Computed values

PBEsol run on LiPtGa2 (space group Fm-3m), gallium-site zinc (Zn_{Ga}), on 1 of 16 sublattice sites finished: DOS near EF (about ±0.4 eV) = 0.232 states/eV per atom
LDA run on β-Si3N4 (space group P63/m), (0001) surface, 4.4 Å film finished: electron affinity χ = 4.89 eV [lab value: Si3N4 (amorphous): electron affinity = 2.1 eV]
r²SCAN+SOC run on Hf2ZrC3 (space group P-3m1), (10-10) surface, 5.7 Å film (remark: doubtful: it includes the strain energy of another functional's geometry) finished: surface energy σ = 4.14 J/m²
PET-OMat-S (machine-learned potential) run on HfMg(11-20) slab (space group P-6m2), 6.1-Å-thick slab finished: surface energy σ = 1.18 J/m²
PBEsol run on nickel (Ni) (space group Fm-3m), (111) surface, 14.0-Å-thick slab finished: work function Φ = 5.21 eV [lab value: work function = 5.35 eV (fcc, (111) face)]
PBEsol run on GeSi2N4 (space group P21/m) finished: cell volume per atom = 11.2 Å3/atom
PBEsol run on HfTa2ZrNbC5 (space group Imm2) finished: cell volume per atom = 11.5 Å3/atom
HSE06+D3(BJ) run on Bi4Se3SI4 (space group Pm) (remark: doubtful: it includes the strain energy of another functional's geometry) finished: mixing energy relative to BiSI and BiSeI in the Pnma structure = 2.217 meV per atom
r2SCAN run on HfTaNb2C4 (space group P4mm), neutral hafnium antisite on the tantalum site (Hf_{Ta}), 32-atom host supercell finished: average outward displacement of the defect's nearest neighbors = 0.034 angstrom, maximum host-atom displacement = 0.045 angstrom
PBE run on HfZrCN (space group P3m1) finished: DOS near EF (about ±0.4 eV) = 0.311 states/eV per atom
PBEsol run on tin ditelluride (SnTe2) (space group I41/amd), neutral tellurium vacancy defect (Vac_{Te}), 24-atom host supercell finished: DOS near EF (about ±0.4 eV) = 0.569 states/eV per atom
HSE06 run on In6Ga2Se6TeS, 2D sheet (remark: doubtful) finished: electron affinity χ = 3.97 eV
r²SCAN+rVV10 run on Td-tungsten(IV) telluride, tellurium-site chlorine (Cl_{Te}) (site 3 of 4), on 1 of 16 sublattice sites finished: DOS near EF (about ±0.4 eV) = 0.257 states/eV per atom
PBE run on aurostibite (gold diantimonide) finished: cell volume per atom = 26.0 Å3/atom [lab value: volume = 24.60 Å³/atom (diffraction)]
PBEsol run on L1₂-ordered AgPd3 (remark: doubtful) finished: enthalpy of mixing ΔH_mix with respect to pure Fm-3m silver and Fm-3m palladium = -12.89 meV per atom
PBEsol run on MgCdI4, neutral magnesium antisite on the cadmium site (Mg_{Cd}) in a sheet, 36-atom host supercell finished: height difference Δz between the highest and lowest atoms = 3.384 angstrom, average outward displacement of the defect's nearest neighbors = -0.051 angstrom, maximum host-atom displacement = 0.056 angstrom
PET-OMat-S (machine-learned potential) run on CoAgSi2 (space group Pmc21) (remark: doubtful: it relaxed to a cell whose proportions differ from the given one's by over 8%) finished: cell volume per atom = 14.2 Å3/atom
PBE run on ScVC2(11-20) slab (space group R-3m), 4.6-Å-thick slab finished: surface energy σ = 2.73 J/m²
PET-OMAD-S (machine-learned potential) run on LiZn (space group P4/mmm), neutral zinc vacancy defect (Vac_{Zn}), supercell of 32 atoms, under zinc-rich conditions finished: defect formation energy = 0.58 eV
LDA run on WC-type TaC (space group P-6m2), Mo substituting for Ta, 1 in 18 finished: DOS near EF (about ±0.4 eV) = 0.692 states/eV per atom
PBE run on boron nitride (BN) (space group F-43m), (110) surface, 9.0-Å-thick slab finished: electron affinity χ = 4.35 eV [lab value: BN (cubic, F-43m): electron affinity = -0.3 eV]
PBE0@PBE run on In2GaN3(100) slab (space group Cmc21), 10.4-Å-thick slab finished: E_vac − E_VBM = 6.25 eV
LDA run on PbSiGe2 (space group R3m), neutral Pb-on-Si antisite, 28-atom cell, from the pure elements (remark: doubtful: it includes the strain energy of another functional's geometry) finished: defect formation energy = 0.16 eV
r²SCAN+D3(BJ) run on NbWMo2S8 (space group Pmm2), neutral hydrogen interstitial (H_{i}), 24-atom host supercell finished: maximum host-atom displacement = 0.042 angstrom